Compound & Symmetry & Case & Functional & Remark & Computed energy band gap [eV] & experiment \\
\hline
BF3 & P6_3/m, No. 176 & - & GW (G₀W₀@r²SCAN) & - & 14.31 & - \\
NiInGe & Pnma & - & r²SCAN & - & 0.00 & - \\
AgBr & P-421m & - & HSE06 & - & 2.01 & AgBr (Fm-3m): band gap = 2.5 eV (powder, UV-vis diffuse reflectance) \\
Al4O5 & P2_1, No. 4 & - & r²SCAN & - & 0.08 & - \\
Be2N & P-3m1, No. 164 & - & GGA-PBEsol & - & 0.00 & - \\
Ca3MgSe4 & Pm-3m & - & HSE06 & - & 2.04 & - \\
Rb2CuVO4 & P-4 & - & r²SCAN & - & 2.59 & - \\
Ca2Si & P4/n & - & HSE06 & - & 0.81 & Ca2Si (Pnma): band gap = 0.9 eV (298 K, from conductivity slope or optical absorption edge, not stated which) \\
SnVF4 & P2_1/c, No. 14 & - & r²SCAN+U+rVV10 & - & 1.84 & - \\
Ir2Zn3Sn5 & C2/c, No. 15 & ISPIN = 1 & r²SCAN & - & 0.00 & - \\
Cs4MnAs2S8 & P-1 & - & HSE06 & - & 3.00 & - \\
Hf2SiN4 & Pca2_1, No. 29 & - & r²SCAN & - & 2.19 & - \\
ThMn2Ga2 & I4/mmm, No. 139 & - & r²SCAN & - & 0.00 & - \\
Cs5Ni2Fe3O10 & Cc, No. 9 & - & r²SCAN+U & - & 0.94 & - \\
LiPaUO6 & C2/m, No. 12 & - & DD-r²SCANH with spin-orbit coupling & - & 3.32 & - \\
Cd2PF & I4_1/amd, No. 141 & - & HSE06 & - & 0.13 & - \\
corundum-type Mg4Ta2O9 & P-3c1, No. 165 & - & HSE06 & - & 5.98 & - \\
CaCu2O2 & I4_1/amd, No. 141 & - & HSE06 & - & 2.75 & - \\
BaCo2RuO5 & P63mc & - & r²SCAN+U & - & 0.46 & - \\
Al4GeO8 & C2/m, No. 12 & - & HSE06 & - & 5.99 & - \\
NaLiS & P6_3/mmc, No. 194 & - & HSE06 & - & 4.23 & - \\
Mn2SiSe4 olivine & - & - & r²SCAN+rVV10 & - & 1.01 & - \\
rhombohedral Bi2Se3 & - & - & r²SCAN+rVV10 & without spin-orbit coupling & 0.61 & band gap = 0.27 eV (tetradymite, 298 K) \\
Ca2SiO4 & C2/c, No. 15 & - & HSE06 & - & 6.16 & - \\